First-principles data

* Mg2AuSn (F-43m): DFT-PBEsol heat of formation -0.16 eV/atom
* HfZrSn2Se8, two-dimensional crystal: revPBE density of states N(E) averaged over approximately EF ± 0.2 eV 0.183 states/eV per atom
* rock salt PbSe: DFT (LDA) volume per atom 27.0 Å³ per atom [expt.: volume = 28.45 Å³/atom (120 K, diffraction)]
* CsCuCl3 (P63/mmc): DFT (LDA) density of states N(E) averaged over approximately EF ± 0.2 eV 1.097 states/eV per atom, highest spin moment of any atom 0.000 μB [expt.: CsCuCl3 (hexagonal, P6122): ordered moment = 0.58 μB (for Cu, 4.2 K)]
* ZrSiSe (P4/nmm): DFT (LDA) (remark: doubtful) c44 90.06 GPa, Poisson's ratio (Hill) 0.218, longitudinal wave velocity of the polycrystalline aggregate 6.318 km/s, polycrystalline transverse sound velocity 3.794 km/s, ΘD (elastic) 480.7 K
* In2SeS (P-3m1): LAK (remark: doubtful: it includes the strain energy of another functional's geometry) heat of formation -0.76 eV/atom
* CdCl2-type MgCl2: r2SCAN+D4 volume per atom 22.2 Å³ per atom [expt.: volume = 21.88 Å³/atom (diffraction)]
* P (Cmce): PBE+D3(BJ) calculated bandgap 0.00 eV [expt.: band gap = 0.3 eV (orthorhombic layered black phosphorus, electrical measurements)]
* Al5P3As2 (R3m), -1% uniaxial strain along [0001]: HSEsol calculated bandgap 1.91 eV
* LiHg (Pm-3m), on the lattice of LiMg: PET-MAD-S 1.6 (machine-learned potential) shear modulus (VRH average) 5.71 GPa, Young's modulus (Voigt–Reuss–Hill average) 15.54 GPa, c11 19.85 GPa, c12 17.98 GPa, c44 14.85 GPa, Poisson's ratio (Hill) 0.361
* LiCaP (P-62m): HSE06@PBE calculated bandgap 2.32 eV
* LiMgAuSn (F-43m): revPBE density of states N(E) averaged over approximately EF ± 0.2 eV 0.198 states/eV per atom, average vF 8.299 10⁵ m/s
* TaWS4 (Cm), under uniaxial strain of +1.2% in the [100] direction: PBE+D3(BJ) a 12.19 Å, unit-cell parameter b 3.225 Å, cell parameter along the c axis 11.21 Å, ρ 7.531 g cm⁻³, average nearest-neighbor distance ⟨dNN⟩ 2.428 Å, minimum distance from W to its nearest neighbors 2.407 Å
* InGaBi2 (P-4m2): PBE+D3(BJ) volume per atom 35.0 Å³ per atom
* LiAlO2 (P63/mmc): rigid-ion Morse (force field) volume per atom 9.9 Å³ per atom [expt.: LiAlO2 (P41212): volume = 10.43 Å³/atom (345 K, diffraction)]
* Hf2ZrGeSi2N8 (C2): HSE06@PBE calculated bandgap 2.97 eV
* NiSe (R3m): rev-vdW-DF2 volume per atom 15.9 Å³ per atom [expt.: NiSe (P63/mmc): volume = 15.51 Å³/atom (diffraction)]
* HfCoNiSi2 (I-4m2): DFT-PBE net magnetic moment μ 0.12 μB per atom
* Sn7Si (Cm), +0.75% biaxial strain in the (001) plane: DFT-PBEsol calculated bandgap 0.00 eV
* Ba4PbTi5O15 (P4/mmm): MACE-MPA-0 (machine-learned potential) heat of formation -3.06 eV/atom
* LiGaS2 (P3m1): DFT-PBE heat of formation -0.92 eV/atom
* YSc2AlN4 (I4/mmm): r2SCAN+D3(BJ) volume per atom 11.5 Å³ per atom
* RbF (P63/mmc): DFT-PBE low-frequency dielectric constant 4.9 [expt.: RbF (rock-salt, Fm-3m): static permittivity = 6.2]
* Sn3ZnO4 (Pmm2): PBE+D3(BJ) a 3.817 Å, unit-cell parameter b 7.773 Å, cell parameter along the c axis 4.685 Å, ρ 5.800 g cm⁻³, average nearest-neighbor distance ⟨dNN⟩ 2.124 Å, minimum distance from O to its nearest neighbors 1.998 Å